Calculated properties

SnGe3Si8 (space group P3m1), neutral Ge vacancy (site 2 of 3), 36-atom cell, from the pure elements by PET-OMat-S (machine-learned potential) -> defect formation enthalpy ΔH_f 3.48 eV
GeSb2Se2Te2 (space group R3m) by DFT-LDA (remark: doubtful: the gap is so narrow that the bands may be inverted) -> electron band mass 0.12 m_0
AlIn₃PAs₃ (space group Pm) by MACE-MPA-0 (machine-learned potential) -> formation energy -0.30 eV per atom
B11 TiCu, (100) surface, 6.2 Å slab by RPBE -> computed band gap 0.00 eV
Na₂Zn₂S₃ (space group P2₁/c) by PBE0@PBE -> computed largest gap near E_F 3.951 eV, computed gap between the highest occupied and lowest unoccupied levels 3.951 eV; vs expt.: Na2Zn2S3 (C2/c): band gap 3.6 eV (powder, diffuse reflectance)
TaNbO₅ (space group Pmn2₁), (100) surface, 9.6 Å slab by r²SCAN (remark: doubtful: it includes the strain energy of another functional's geometry) -> surface energy 0.89 J m⁻²
orthorhombic Ta₂NiSe₅, sheet, 2 ML by PBE+D3(BJ) -> work function 4.93 eV
L12 AlCu₃, (111) surface, 4.3 Å slab by EAM (force field) -> surface energy 1.40 J m⁻²
willemite-II Si₃N₄, indium incorporated on the silicon sublattice (In_Si), 1-in-12 replacement by GGA-PBEsol -> net magnetic moment of the simulation cell (spin only) 0.994 μ_B, highest spin moment of any atom 0.075 μ_B
In₂GaP₃ (space group I-4m2), (100) surface, 8.1 Å slab by PBE+D3(BJ) -> E_vac − E_VBM 5.20 eV
Li₂GaAlO₄ (space group C2/m) by GGA-PBEsol (remark: doubtful) -> hole conductivity effective mass (directional harmonic mean) 1.150 m_0
NbSe₂ (space group P6₃/mmc), sheet, 1-layer-thick film by GGA-PBE (remark: doubtful: it includes the strain energy of another functional's geometry) -> formation energy -0.85 eV per atom